In experiments on AgGaS2 (I-42d), the band gap is 2.7 eV (77 K, photoluminescence excitation).
Task: estimate the DFT-HSE06 result for AgGaS2 (space group Fd-3m).
Answer: computed least direct gap 0.64 eV

Q: What does DFT-HSE06 give for cubic SiF₄ (space group I4̄3m)?
A: The computed least direct gap is 10.96 eV.

Q: What does DFT-r2SCAN give for orthorhombic Be₂₆Si₃P₁₆ (space group C222)?
A: The computed least direct gap is 0.56 eV.

Task: estimate the DFT-HSE06 result for hexagonal Cs₂Na₂Tc₂O₃(PO₄)₂ (space group P6₃/m).
Answer: computed least direct gap 3.57 eV, density 3.98 g/cm³ and energy above competing phases 66 meV/atom

Task: estimate the DFT-HSE06 result for orthorhombic Au₂HgAs₂ (space group Cmcm).
Answer: computed least direct gap 0.60 eV

Task: estimate the DFT-r2SCAN result for triclinic GdZrO₄ (space group P1̄).
Answer: computed least direct gap 0.70 eV

Q: What does r2SCAN+rVV10 give for monoclinic Cu₂TiS₃ (space group Cc) (no spin)?
A: The computed least direct gap is 0.83 eV.

Q: What does r2SCAN+U give for triclinic AgCrVO₄ (space group P1̄)?
A: The computed least direct gap is 0.75 eV.

Task: estimate the DFT-HSE06 result for ilmenite-type TiSnO₃ (space group R3̄).
Answer: computed least direct gap 2.35 eV

Experiment gives Cu4O3 (tetragonal paramelaconite, I41/amd) a smallest direct gap of 1.65 eV (film, UV-vis transmittance and reflectance).
Task: estimate the DFT-HSE06 result for paramelaconite (Cu₄O₃).
Answer: computed least direct gap 2.50 eV

Q: What does r2SCAN+U give for cubic Y₂Mn₂O₇ (space group Fd3̄m)?
A: The computed least direct gap is 1.79 eV.

Q: What does DFT-HSE06 give for rhombohedral AgTaO₃ (space group R3̄c)?
A: The computed least direct gap is 3.54 eV.